TiN by PBE → second-order elastic constant C<sub>44</sub> 159.9 GPa, Poisson's ratio from the Hill-averaged bulk and shear moduli 0.230, polycrystalline longitudinal elastic wave velocity v<sub>l</sub> 9.871 km/s, shear sound speed (polycrystalline) 5.848 km/s, θ<sub>D</sub>^el 907.7 K [experiment: C44 = 163 GPa (cubic), Poisson's ratio = 0.22 (ceramic), longitudinal speed of sound = 9.4 km/s (Brillouin scattering), transverse speed of sound = 5.72 km/s (Brillouin scattering), Debye temperature = 636 K (B1, calorimetric, computed per mole of metal atoms, not per mole of all atoms, low-temperature specific heat)]
rhombohedral TiNb<sub>5</sub>N<sub>6</sub> (space group R32, #155) by PET-MAD-S 1.6 (machine-learned potential) → second-order elastic constant C<sub>44</sub> 180.6 GPa, Poisson's ratio from the Hill-averaged bulk and shear moduli 0.184, polycrystalline longitudinal elastic wave velocity v<sub>l</sub> 7.886 km/s, shear sound speed (polycrystalline) 4.905 km/s, θ<sub>D</sub>^el 735.2 K
HfNbO₄ (space group I4₁/amd) by SevenNet-0 (machine-learned potential) → second-order elastic constant C<sub>44</sub> 45.75 GPa, Poisson's ratio from the Hill-averaged bulk and shear moduli 0.349, polycrystalline longitudinal elastic wave velocity v<sub>l</sub> 6.083 km/s, shear sound speed (polycrystalline) 2.930 km/s, θ<sub>D</sub>^el 443.5 K
trigonal RuNiBi<sub>2</sub> (space group P-3m1, #164) by MACE-MPA-0 (machine-learned potential) → second-order elastic constant C<sub>44</sub> 57.87 GPa, Poisson's ratio from the Hill-averaged bulk and shear moduli 0.334, polycrystalline longitudinal elastic wave velocity v<sub>l</sub> 3.491 km/s, shear sound speed (polycrystalline) 1.743 km/s, θ<sub>D</sub>^el 213.9 K
wurtzite InP (space group P6<sub>3</sub>mc, #186) by MACE-MPA-0 (machine-learned potential) → second-order elastic constant C<sub>44</sub> 26.49 GPa
trigonal ordered In<sub>0.75</sub>Al<sub>0.25</sub>Bi (space group P3m1, #156) by RPBE (remark: doubtful) → second-order elastic constant C<sub>44</sub> 12.25 GPa, Poisson's ratio from the Hill-averaged bulk and shear moduli 0.287, polycrystalline longitudinal elastic wave velocity v<sub>l</sub> 2.793 km/s, shear sound speed (polycrystalline) 1.526 km/s, θ<sub>D</sub>^el 148.0 K
HgMg4S3Se2 (space group R3m) by MACE-MPA-0 (machine-learned potential) → second-order elastic constant C<sub>44</sub> 12.62 GPa, Poisson's ratio from the Hill-averaged bulk and shear moduli 0.359, polycrystalline longitudinal elastic wave velocity v<sub>l</sub> 4.426 km/s, shear sound speed (polycrystalline) 2.075 km/s, θ<sub>D</sub>^el 236.1 K
Ag by revPBE → second-order elastic constant C<sub>44</sub> 39.83 GPa [experiment: C44 = 46 GPa (cubic, single crystal, 298 K)]
trigonal ordered Ge<sub>0.875</sub>Si<sub>0.125</sub> (space group P3m1, #156) by GFN1-xTB (tight binding) → second-order elastic constant C<sub>44</sub> 29.13 GPa
hexagonal TiSiC<sub>2</sub> (space group P6<sub>3</sub>mc, #186) by SevenNet-l3i5+D3(BJ) (machine-learned potential) → second-order elastic constant C<sub>44</sub> 31.29 GPa, Poisson's ratio from the Hill-averaged bulk and shear moduli 0.353, polycrystalline longitudinal elastic wave velocity v<sub>l</sub> 8.175 km/s, shear sound speed (polycrystalline) 3.895 km/s, θ<sub>D</sub>^el 574.8 K
Ir by PW91 → second-order elastic constant C<sub>44</sub> 250.2 GPa, Poisson's ratio from the Hill-averaged bulk and shear moduli 0.249, polycrystalline longitudinal elastic wave velocity v<sub>l</sub> 5.306 km/s, shear sound speed (polycrystalline) 3.067 km/s, θ<sub>D</sub>^el 414.8 K [experiment: C44 = 256 GPa (single crystal, 300 K), Poisson's ratio = 0.26 (fcc, 293 K), longitudinal speed of sound = 5.32 km/s (polycrystal), transverse speed of sound = 3.14 km/s (cubic, 0 K), Debye temperature = 420 K (cubic)]
LaIn2Sn (space group P4/mmm) by MACE-MPA-0 (machine-learned potential) → second-order elastic constant C<sub>44</sub> 34.67 GPa, Poisson's ratio from the Hill-averaged bulk and shear moduli 0.256, polycrystalline longitudinal elastic wave velocity v<sub>l</sub> 3.426 km/s, shear sound speed (polycrystalline) 1.962 km/s, θ<sub>D</sub>^el 214.8 K
Ga2Al3NAs4 (space group I-4m2) by GFN1-xTB (tight binding) → second-order elastic constant C<sub>44</sub> 32.10 GPa
tetragonal CoPd<sub>3</sub>Ge<sub>2</sub>Si<sub>2</sub> (space group P4mm, #99) by PET-OMat-S (machine-learned potential) → second-order elastic constant C<sub>44</sub> 65.30 GPa, Poisson's ratio from the Hill-averaged bulk and shear moduli 0.340, polycrystalline longitudinal elastic wave velocity v<sub>l</sub> 5.095 km/s, shear sound speed (polycrystalline) 2.508 km/s, θ<sub>D</sub>^el 344.1 K
rhombohedral In<sub>3</sub>Ga<sub>4</sub>Sb<sub>7</sub> (space group R3m, #160) by PET-OMAD-S (machine-learned potential) → second-order elastic constant C<sub>44</sub> 19.83 GPa
anti-K2NiF4-type Sr<sub>4</sub>Sb<sub>2</sub>O by SevenNet-0 (machine-learned potential) → second-order elastic constant C<sub>44</sub> 9.42 GPa, Poisson's ratio from the Hill-averaged bulk and shear moduli 0.327, polycrystalline longitudinal elastic wave velocity v<sub>l</sub> 3.618 km/s, shear sound speed (polycrystalline) 1.835 km/s, θ<sub>D</sub>^el 195.2 K